Simulation summary

According to MACE-MPA-0 (machine-learned potential), trigonal FeMoP$_2$ in P$\bar{3}$m1, trigonal has a shear modulus (Hill average) of 101.7 GPa, a Young's modulus (Hill average) of 264.0 GPa, an elastic constant C11 of 285.1 GPa, an elastic constant C12 of 178.5 GPa, an elastic constant C13 of 162.1 GPa and an elastic constant C33 of 410.7 GPa.
At the GGA-PBEsol level, orthorhombic ordered In$_{0.25}$Ga$_{0.5}$Al$_{0.25}$Sb in Pmm2, orthorhombic shows a shear modulus (Hill average) of 27.18 GPa, a Young's modulus (Hill average) of 69.04 GPa, a Poisson's ratio (Hill average) of 0.270, a Vickers hardness (empirical estimate) of 4.104 GPa and a longitudinal speed of sound in a polycrystal of 4.041 km/s.
According to GFN1-xTB (tight binding), cubic Ti in Fm$\bar{3}$m, cubic has a shear modulus (Hill average) of 60.70 GPa, a Young's modulus (Hill average) of 160.7 GPa, an energy relative to the P6/mmm structure of -165.6 meV/atom, a Poisson's ratio (Hill average) of 0.324, a longitudinal speed of sound in a polycrystal of 7.333 km/s and a transverse speed of sound in a polycrystal of 3.745 km/s. Measurements on Ti (P63/mmc) find a shear modulus of 43.4 GPa (single crystal, Hill average of measured single-crystal constants), a longitudinal speed of sound of 6100 m/s (298 K) and a transverse speed of sound of 3125 m/s (298 K). Measurements on Ti (hcp) find a Young's modulus of 116 GPa (average). Measurements on Ti (α (hcp), P63/mmc) find a Poisson's ratio of 0.33 (293 K).
According to MACE-MPA-0 (machine-learned potential), tetragonal Hf$_2$PbSrO$_6$ in P4/mmm, tetragonal has a shear modulus (Hill average) of 90.26 GPa, a Young's modulus (Hill average) of 229.7 GPa, an elastic constant C11 of 324.8 GPa, an elastic constant C12 of 92.87 GPa, an elastic constant C13 of 89.64 GPa and an elastic constant C33 of 320.0 GPa.
According to PBE+D3, hexagonal ZnTe in P6$_3$mc, hexagonal has a shear modulus (Hill average) of 22.72 GPa, a Young's modulus (Hill average) of 58.98 GPa, an elastic constant C11 of 81.69 GPa, an elastic constant C12 of 36.94 GPa and an elastic constant C13 of 26.14 GPa. When ZnTe (F-43m) is measured, the shear modulus is 23 GPa (polycrystal, 298 K) and the Young's modulus is 61.1 GPa.
According to SevenNet-0 (machine-learned potential), hexagonal ScBaBO$_3$F$_2$ in P$\bar{6}$2c, hexagonal has a shear modulus (Hill average) of 21.15 GPa, a Young's modulus (Hill average) of 56.18 GPa, an elastic constant C11 of 92.17 GPa, an elastic constant C12 of 65.91 GPa, an elastic constant C13 of 28.34 GPa and an elastic constant C33 of 76.02 GPa.
At the SevenNet-0 (machine-learned potential) level, MgSiO3 in Imm2 shows a shear modulus (Hill average) of 84.17 GPa, a Young's modulus (Hill average) of 214.8 GPa, a Poisson's ratio (Hill average) of 0.276, a longitudinal speed of sound in a polycrystal of 8.460 km/s, a transverse speed of sound in a polycrystal of 4.707 km/s and an elastic Debye temperature of 756.6 K. As measured, MgSiO3 (enstatite, Pbca) has a Debye temperature of 734 K (298 K, from elastic constants). As measured, MgSiO3 (orthorhombic) has a Poisson's ratio of 0.216 (single crystal, 298 K, Hill average from single-crystal elastic constants, Brillouin scattering). As measured, MgSiO3 (perovskite (GdFeO3 type), Pnma) has a shear modulus of 184.2 GPa (Hill average). As measured, MgSiO3 (perovskite, Pnma) has a longitudinal speed of sound of 10.7 km/s (300 K) and a transverse speed of sound of 6.53 km/s (298 K). As measured, MgSiO3 (phase not stated) has a Young's modulus of 90 GPa (ceramic).
At the EAM (force field) level, trigonal CuAg$_2$Co$_3$ in P3m1, trigonal shows a shear modulus (Hill average) of 41.88 GPa, a Young's modulus (Hill average) of 114.2 GPa, an elastic constant C11 of 203.4 GPa, an elastic constant C12 of 123.9 GPa, an elastic constant C13 of 96.16 GPa and an elastic constant C33 of 221.4 GPa.
According to GGA-PBE, B20 RuSi has a shear modulus (Hill average) of 100.6 GPa, a Young's modulus (Hill average) of 259.8 GPa, an elastic constant C11 of 293.6 GPa, an elastic constant C12 of 164.5 GPa and an elastic constant C44 of 135.4 GPa.
At the rigid-ion Morse (force field) level, SrCaSn2O6 in P4/mmm shows a shear modulus (Hill average) of 92.54 GPa, a Young's modulus (Hill average) of 232.0 GPa, an elastic constant C11 of 299.9 GPa, an elastic constant C12 of 86.68 GPa, an elastic constant C13 of 84.96 GPa and an elastic constant C33 of 300.6 GPa.
At the PET-OMAD-S (machine-learned potential) level, orthorhombic Sn$_2$CuAu$_3$ in Immm, orthorhombic shows a shear modulus (Hill average) of 25.22 GPa, a Young's modulus (Hill average) of 69.89 GPa, a Poisson's ratio (Hill average) of 0.386, a longitudinal speed of sound in a polycrystal of 3.208 km/s, a transverse speed of sound in a polycrystal of 1.385 km/s and an elastic Debye temperature of 175.3 K.
At the PET-MAD-S 1.6 (machine-learned potential) level, monoclinic ordered GeS$_{1.25}$Te$_{0.25}$Se$_{0.5}$ in Cm, monoclinic shows a shear modulus (Hill average) of 23.84 GPa and a Young's modulus (Hill average) of 61.99 GPa.
At the SevenNet-0 (machine-learned potential) level, Pt2Cu3 in I4/mmm (remark: doubtful: it relaxed to a cell whose proportions differ from the given one's by over 8%) shows a shear modulus (Hill average) of 54.87 GPa, a Young's modulus (Hill average) of 150.6 GPa, an elastic constant C11 of 335.6 GPa, an elastic constant C12 of 89.76 GPa, an elastic constant C13 of 170.3 GPa and an elastic constant C33 of 239.8 GPa.
At the PET-MAD-S 1.6 (machine-learned potential) level, tetragonal TiHf$_2$C$_3$ in I4/mmm, tetragonal shows a shear modulus (Hill average) of 176.5 GPa, a Young's modulus (Hill average) of 417.8 GPa, an elastic constant C11 of 452.6 GPa, an elastic constant C12 of 121.4 GPa, an elastic constant C13 of 87.01 GPa and an elastic constant C33 of 483.8 GPa.
According to GFN1-xTB (tight binding), trigonal HfSi$_3$C$_4$ in P3m1, trigonal has a shear modulus (Hill average) of 42.22 GPa, a Young's modulus (Hill average) of 116.6 GPa, an elastic constant C11 of 310.8 GPa, an elastic constant C12 of 101.3 GPa and an elastic constant C13 of 80.34 GPa.
At the GFN1-xTB (tight binding) level, wurtzite BP shows a shear modulus (Hill average) of 137.0 GPa, a Young's modulus (Hill average) of 321.0 GPa, an elastic constant C11 of 360.9 GPa, an elastic constant C12 of 76.59 GPa, an elastic constant C13 of 43.21 GPa and an elastic constant C33 of 417.7 GPa. As measured, BP (F-43m) has a shear modulus of 136 GPa and a Young's modulus of 362 GPa (polycrystal, nanoindentation).
According to PET-OMat-S (machine-learned potential), cubic ordered Mg$_{0.75}$Hg$_{0.25}$ in Pm$\bar{3}$m, cubic has a shear modulus (Hill average) of 13.86 GPa, a Young's modulus (Hill average) of 37.46 GPa, an elastic constant C11 of 50.33 GPa, an elastic constant C12 of 37.95 GPa, an elastic constant C44 of 23.56 GPa and a Poisson's ratio (Hill average) of 0.352.
At the PET-MAD-S 1.6 (machine-learned potential) level, L12 Cu$_3$Au in Pm$\bar{3}$m, cubic shows a shear modulus (Hill average) of 48.96 GPa, a Young's modulus (Hill average) of 130.7 GPa, an elastic constant C11 of 170.5 GPa, an elastic constant C12 of 111.8 GPa, an elastic constant C44 of 69.01 GPa and a Poisson's ratio (Hill average) of 0.334. Experiment gives it a C11 of 190.7 GPa (single crystal), a C12 of 138.3 GPa (single crystal) and a C44 of 68 GPa (L1_2, single crystal, 298 K). Experiment gives Cu3Au (fcc, Fm-3m) a Young's modulus of 114.74 GPa (polycrystal).
According to PET-OMat-S (machine-learned potential), tetragonal ordered Co$_3$Ge$_{0.5}$Si$_{0.5}$ in P4/mmm, tetragonal has a shear modulus (Hill average) of 58.69 GPa, a Young's modulus (Hill average) of 157.7 GPa, an elastic constant C11 of 199.0 GPa, an elastic constant C12 of 145.6 GPa, an elastic constant C13 of 154.7 GPa and an elastic constant C33 of 199.4 GPa.
At the PET-OMat-S (machine-learned potential) level, tetragonal NiCo$_3$Fe$_4$ in I4/mmm, tetragonal shows a shear modulus (Hill average) of 43.95 GPa, a Young's modulus (Hill average) of 121.3 GPa, an elastic constant C11 of 280.8 GPa, an elastic constant C12 of 56.10 GPa, an elastic constant C13 of 165.1 GPa and an elastic constant C33 of 175.4 GPa.
At the PET-OMat-S (machine-learned potential) level, orthorhombic CoRhRu in Imm2, orthorhombic shows a shear modulus (Hill average) of 140.2 GPa, a Young's modulus (Hill average) of 343.5 GPa, a Poisson's ratio (Hill average) of 0.225, a longitudinal speed of sound in a polycrystal of 5.904 km/s, a transverse speed of sound in a polycrystal of 3.515 km/s and an elastic Debye temperature of 494.9 K.
According to GGA-PBEsol, rhombohedral Ga$_3$AlP$_3$N in R3m, rhombohedral has a shear modulus (Hill average) of 54.95 GPa, a Young's modulus (Hill average) of 139.3 GPa, an elastic constant C11 of 177.4 GPa, an elastic constant C12 of 60.64 GPa, an elastic constant C13 of 54.35 GPa and an elastic constant C33 of 208.2 GPa.
According to PET-OMAD-S (machine-learned potential), Ta2NbC3 in Immm has a shear modulus (Hill average) of 148.8 GPa, a Young's modulus (Hill average) of 382.5 GPa, a Poisson's ratio (Hill average) of 0.285, a longitudinal speed of sound in a polycrystal of 6.327 km/s, a transverse speed of sound in a polycrystal of 3.467 km/s and an elastic Debye temperature of 517.9 K.
At the GGA-PBEsol level, cubic HfOS in P2$_1$3, cubic shows a shear modulus (Hill average) of 61.76 GPa, a Young's modulus (Hill average) of 163.5 GPa, an elastic constant C11 of 232.6 GPa, an elastic constant C12 of 115.1 GPa and an elastic constant C44 of 63.87 GPa.